When GaInSe3 [R-3] is calculated with DFT (PBE), the lowest optical phonon at the zone centre (negative if imaginary) is 45.03 cm⁻¹.

When Hf2SnBaO6 [Amm2] (+1.5% [100] uniaxial strain) is calculated with DFT (PBE), the energy relative to the unstrained cell is 2.360 meV/atom and the uniaxial stress, positive in tension is 3.456 GPa.

When HfSiO4 [F-43m] is calculated with GW (G₀W₀@PBE), the computed band gap is 7.03 eV. In the lab, HfSiO4 (amorphous) shows a band gap of 6.0 eV.

We ran DFT (r2SCAN) on zinc-blende GaN [F-43m] (remark: without LO-TO splitting) and found that its top optical phonon is 544 cm-1. Experimentally, it has a highest zone-centre phonon of 552 cm⁻¹.

When Co2RuMnGe2 [P-3m1] is calculated with PET-OMat-S (machine-learned potential), the bulk modulus is 183 GPa.

When Pd2Pt2GeSi3 [Pm] is calculated with DFT (PBEsol), the density of states within about 0.2 eV of the Fermi level is 0.246 states/eV per atom.

When pyrophanite (TiMnO3) [R-3] is calculated with hybrid DFT (HSE06), the computed band gap is 3.30 eV.

When AlZr4N3 [P63/mmc] is calculated with DFT (PBE), the volume is 14.3 Å³/atom.